First-principles data

compound; symmetry; case; method; remark; result; lab value
MgHgZn2Se4; P3m1; -; PET-OMat-S (machine-learned potential); -; "elastic constant C44 16.43 GPa; Poisson's ratio (Hill average) 0.325; longitudinal speed of sound in a polycrystal 3.711 km/s; transverse speed of sound in a polycrystal 1.891 km/s; elastic Debye temperature 212.4 K"; -
MgYPd2; P4/mmm; -; HSE06; -; volume 19 Å³/atom; -
K4CdP2; R-3m; -; evGW0@r2SCAN; -; calculated smallest direct gap 2.210 eV; -
CsRbLi2Te2; P4mm; -; r²SCAN; -; static dielectric constant 8; -
IrPS; P2_13; -; PBEsol; -; lowest optical phonon at the zone centre (negative if imaginary) 138.7 cm⁻¹; -
hexagonal close-packed Na; -; -; PBEsol; -; "elastic constant C33 14.26 GPa; elastic constant C44 2.84 GPa; Poisson's ratio (Hill average) 0.347; longitudinal speed of sound in a polycrystal 3.330 km/s; transverse speed of sound in a polycrystal 1.614 km/s; elastic Debye temperature 163.1 K"; "Debye temperature 159 K (hcp, calorimetric, low-temperature limit); Na (Im-3m): transverse speed of sound 1.7 km/s (293 K); Na (bcc, Im-3m): Poisson's ratio 0.34 (298 K), longitudinal speed of sound 3310 m/s"
In2GaAlP2As2; Cm; -; DSH; -; calculated band gap 1.5 eV; -
NbRuIrCo; Pmmm; at a pressure of 3 GPa; HSE06; -; "density of states within about 0.2 eV of the Fermi level 0.461 states/eV per atom; mean Fermi velocity 6.014 10⁵ m/s"; -
TaWS2Se2; P3m1; +3% biaxial strain parallel to (0001), zero out-of-plane strain; rVV10; without LO-TO splitting; highest zone-center phonon frequency 367 cm-1; -
Ta2NbRe; Fm-3m; -; SevenNet-0 (machine-learned potential); -; formation energy -0.2 eV/atom; -
La3CuGeSe7; P63; -; HISS+SOC; -; calculated band gap 2.5 eV; band gap 2.0 eV (hexagonal, approximate value)
Sr2SI2; P-3m1; -; rVV10; without LO-TO splitting; highest zone-center phonon frequency 213 cm-1; -
TaPd6Sb; P4/mmm; -; PET-OMAD-S (machine-learned potential); -; volume 15 Å³/atom; -
In2GaAlP4; Pmm2; -; r²SCAN; -; volume 23 Å³/atom; -
Cs2Ga2Br3Cl3; P1; -; PBEsol; -; volume 36 Å³/atom; -
ordered Cd0.5Hg0.5S; P-4m2; at a pressure of 8 GPa; HSE06; -; volume 23 Å³/atom; -
Ti2Ru2C3N; Cmmm; -; HSE12s; -; volume 10 Å³/atom; -
Ru4HfSi3; Im-3m; -; r²SCAN; -; formation energy -0.7 eV/atom; -
HfSb2; P4/nmm; -; MS1; -; volume 24 Å³/atom; HfSb2 (Pnnm): volume 24.00 Å³/atom (diffraction)
RhScAl2S6; R-3; -; r²SCAN; -; volume 19 Å³/atom; -
Cd2Zn2SeTe3; P-4m2; -; r²SCAN; -; formation energy -0.6 eV/atom; -
Ta3MoW4; P4/mmm; -; r²SCAN; -; density of states within about 0.2 eV of the Fermi level 0.494 states/eV per atom; -
Rb2Na2TiSe4; C222; -; HSE06; -; calculated band gap 2.9 eV; -
Ta2Pd3Ru3Si4; I4/mmm; -; vdW-DF-cx; -; volume 14 Å³/atom; -